{"compound": "Pb₃SSi", "space_group": "P3m1, No. 156", "system": "at 2 gigapascals", "method": "HSEsol", "calculated band gap [eV]": 0.00}
{"compound": "Mg5ZnSe6", "space_group": "Cmmm", "method": "DFT-LDA", "calculated band gap [eV]": 0.54}
{"compound": "β-BiI", "system": "+1.5% strain applied along the [100] axis", "method": "PBE+D3(BJ)", "calculated band gap [eV]": 0.65, "observed": "BiI (C2/m): band gap = 0.14 eV (ARPES on cleaved)"}
{"compound": "AuBiSr", "space_group": "P6₃/mmc, No. 194", "system": "(101̄0) in-plane biaxial strain of +1%, no out-of-plane cell relaxation", "method": "DFT (PBE)", "calculated band gap [eV]": 0.00}
{"compound": "AlGaIn₂N₄", "space_group": "Pm, No. 6", "system": "(010) in-plane biaxial strain of +3%, no out-of-plane cell relaxation", "method": "DFT-LDA", "calculated band gap [eV]": 0.41}
{"compound": "AlHfPd", "space_group": "F4̄3m, No. 216", "system": "fixed HfAuAl cell", "method": "DFT (PBEsol)", "calculated band gap [eV]": 0.00}
{"compound": "Al₂Mo", "space_group": "I4₁/amd, No. 141", "system": "ε_biax = -1% in the (001) plane", "method": "DFT (PBE)", "calculated band gap [eV]": 0.00, "observed": "unstrained Al2Mo (phase not stated): band gap = 0 eV (metallic, no gap)"}
{"compound": "wurtzite InSb", "space_group": "P63mc", "system": "-1.5% uniaxial strain along [1-100]", "method": "r2SCAN meta-GGA", "calculated band gap [eV]": 0.00, "observed": "unstrained InSb (sphalerite, F-43m): band gap = 0.18 eV (at Γ)"}
{"compound": "wurtzite BrLi", "method": "HSE06@PBE", "calculated band gap [eV]": 5.97, "observed": "BrLi (rock salt, Fm-3m): band gap = 7.6 eV (mostly low-temperature values)"}
{"compound": "C₄Ge₂Li", "space_group": "Amm2, No. 38", "method": "DFT (PBEsol)", "calculated band gap [eV]": 0.00}
{"compound": "Br₅Cd₂ClFe", "space_group": "P3m1, No. 156", "system": "(0001) in-plane biaxial strain of -2.25%, no out-of-plane cell relaxation", "method": "rVV10", "calculated band gap [eV]": 0.00}
{"compound": "WMoO6", "space_group": "P4cc", "system": "-0.75% biaxial strain in the (001) plane", "method": "PBE0@PBE", "calculated band gap [eV]": 3.18}